DFT results

DFT (r2SCAN) gives Ag3Mg2AsO6 in P63/mcm (elements: metals) a formation energy of the most stable exchange antisite pair of 2.62 eV.
hybrid DFT (HSE06) gives monoclinic Pb$_{15}$NiS$_{32}$ in C2 a volumetric mass density of 6.08 g/cc and a decomposition energy (negative if stable) of 81 meV/atom.
r²SCAN+U predicts that triclinic CuRu$_{2}$O$_{6}$ in P$\bar{1}$ has a shear elastic modulus of 26 GPa and a Young's modulus E of 73 GPa.
r²SCAN+rVV10 gives orthorhombic K$_{2}$Ba$_{4}$SbAsO$_{2}$ in Cmcm a cell volume per atom of 29.2 Å^3/atom.
r²SCAN+D4 gives monoclinic As$_{2}$Te$_{3}$ in P2$_{1}$/c a cell volume per atom of 31.4 Å^3/atom. Experimentally, As2Te3 (C2/m) has a volume of 28.25 Å³/atom (diffraction).
DFT (r2SCAN) gives the monoclinic Bi$_{2}$MgTe$_{4}$(001) surface in C2/m a surface energy per unit area of 0.12 J/m².
DFT (r2SCAN) gives the cubic Pr$_{3}$Ru$_{4}$Ge$_{13}$(110) surface in Pm$\bar{3}$n an E$_{vac}$ − E$_{F}$ of 4.04 eV.
rev-vdW-DF2 gives monoclinic Hg$_{3}$Ti$_{5}$Br$_{10}$ in P2$_{1}$/m a ΔH$_{f}$ of -0.99 eV per atom.
DFT (r2SCAN) predicts that He in an interstitial position in orthorhombic Ba$_{4}$Sc$_{2}$Hf$_{2}$O$_{11}$ in Ima2 has an E$_{b}$ of one added He atom of -0.30 eV, a ΔV on adding one He atom of 1.2 Å³ and a ΔM$_{tot}$ of the cell on adding one He atom of 0.00 Bohr magnetons.
DFT (r2SCAN) gives cubic HfAs$_{2}$O$_{7}$ in Pa$\bar{3}$ a K$_{0}$ of 102 GPa.
a learned potential, on a structure that the potential relaxed and DFT didn't predicts that hexagonal TiReN$_{2}$ in P6$_{3}$/mmc has a volume of the MLFF-optimized structure without DFT optimization of 9.67 Å^3/atom, an E$_{f}$ (MLIP energy and geometry, not DFT-relaxed) of -0.331 eV per atom and a ΔE$_{MLIP}$ vs. competing phases (MLIP-relaxed, not DFT-relaxed) of 582 meV/atom.
a search for surface states (r²SCAN+rVV10) predicts that cubic Mg$_{3}$SbN in Pm$\bar{3}$m (remark: may differ on a face or cut of like energy) has a theoretical energy range of the band gap covered by surface states of 0.04 eV, a theoretical extent of occupied surface states into the band gap of 0.00 eV and a theoretical energy depth to which empty surface states extend into the bandgap of 0.04 eV.